Within DFT (r2SCAN), LiIrAl2 (#225) is found to have a volume per atom of 14 Å³/atom. As measured, it has a volume of 13.54 Å³/atom (diffraction).
TbB2C2 (#127) was studied in DFT (r2SCAN), where its shear modulus μ equals 136 GPa and its modulus of elasticity in tension equals 329 GPa.
YPd3Ag2Hg (#65) was studied in DFT (r2SCAN), where its calculated density equals 11.04 g/cc, its atomization energy per atom equals 3.70 eV atom⁻¹ and its D(E_F) equals 0.193 per eV per atom.
Within DFT (r2SCAN), HgTiO3 (#167) is found to have a calculated E_g^dir of 1.83 eV.
Within DFT (r2SCAN), NiPd3Si4 (101) (#12) (ISPIN = 1) is found to have a surface energy σ of 1.2 J/m2.
K5Li3Ba4Mg4H24 (#160) was studied in r2SCAN+U ΔSCF, scaled to measurement, where its estimated lowest 4f→5d absorption energy of Ce³⁺ equals 2.20 eV.
Ti3Sn2C2 (0001) (#164) was studied in DFT (r2SCAN), where its electron work function equals 5.0 eV.
Hf2Al (P63/mmc) was studied in DFT (r2SCAN), where its heat of formation equals -0.3 eV atom⁻¹.
CaMgCd2Te4 (I-4) was studied in DFT (r2SCAN), where its heat of formation equals -0.9 eV atom⁻¹.
Within DFT (r2SCAN), a neutral missing oxygen atom (VO) in Sm2Ge2O7 (#62) (remark: 4f moments left out) is found to have a change in total supercell magnetisation on introducing a vacancy of 0.00 Bohr magnetons.
Within DFT (r2SCAN), SrTi3Sb4 (#69) is found to have a volume per atom of 24 Å³/atom.
Within hybrid DFT (HSE06), KY2PTe2 (#164) is found to have a calculated E_g^dir of 1.92 eV and a calculated electronic band gap E_g with SOC included of 0.50 eV.
Within DFT (r2SCAN), Zr16Co2As17 (#166) is found to have a magnetic moment of 0.0 μ_B/atom.
Within DFT (r2SCAN), Hf2ReRh (#123) is found to have a magnetic moment of 0.0 μ_B/atom.
Within DFT (r2SCAN), PtBe (#123) is found to have an incompressibility of 227 GPa.
Within PBEsol ΔSCF, scaled to measurement, BaSr(CN2)2 (#125) is found to have an estimated lowest 4f→5d absorption energy of Ce³⁺ of 2.56 eV.
Within r2SCAN+rVV10, Cs2AuH2 (105) (#139) is found to have a surface energy σ of 0.2 J/m2.
Ti6GaC5Sb (P21/m) was studied in DFT (r2SCAN), where its magnetic moment equals 0.0 μ_B/atom.
Within DFT (r2SCAN), RhCu3H (R3m) is found to have an incompressibility of 178 GPa.
Within DFT (r2SCAN), Ti5CuAl4 (120) (#83) is found to have a surface energy σ of 1.9 J/m2.
Within DFT (r2SCAN), CsSc3ZrS6 (P21/m) is found to have a calculated density of 3.35 g/cc, a signed distance to the hull of all other phases (positive above) of 53 meV atom⁻¹, an atomization energy per atom of 5.34 eV atom⁻¹ and a D(E_F) of 0.26 per eV per atom.
Within DFT (r2SCAN), Zr6RhGa2 (#189) is found to have a volume per atom of 20 Å³/atom.
CaB3N (111) (#14) was studied in DFT (r2SCAN), where its surface energy σ equals 1.5 J/m2.
Mg3Hg4Cd8SnS16 (Pm) was studied in HSEsol, where its calculated electronic band gap E_g with SOC included equals 0.90 eV, its calculated density equals 5.09 g/cc and its signed distance to the hull of all other phases (positive above) equals 50 meV atom⁻¹.
Within r2SCAN+rVV10, normal spinel MgAl2O4 (100) (remark: may be polar) is found to have a surface energy σ of 2.6 J/m2. When MgAl2O4 (spinel, Fd-3m) is measured, the mean surface energy is 1.8 J/m² (surface enthalpy, average over faces, derived indirectly, oxide melt solution calorimetry).
Li2Sr3Al2ON4 (P21/c) was studied in DD-r2SCANH with spin-orbit coupling, where its DD-r2SCANH minimum direct gap minus fundamental gap equals 0.04 eV.
Within r2SCAN+rVV10, Hg2TeS (#122) is found to have a calculated band-gap energy of 0.0 eV.
GaAl2N3 (#9) was studied in DFT (r2SCAN), where its heat of formation equals -1.3 eV atom⁻¹.
Within r2SCAN+rVV10, SrGa2Se4 (#66) is found to have a volume per atom of 27 Å³/atom.
Within DD-RSH-CAM with spin-orbit coupling, Nb2O5 (Pbam) is found to have a calculated E_g^dir − E_g (DD-RSH-CAM) of 0.02 eV.
SnV2Br6 (#163) was studied in r2SCAN+rVV10, where its calculated density equals 4.52 g/cc, its signed distance to the hull of all other phases (positive above) equals 57 meV atom⁻¹ and its atomization energy per atom equals 3.54 eV atom⁻¹.
Within DFT (r2SCAN), ZrTiCo4 (#216) is found to have an incompressibility of 170 GPa.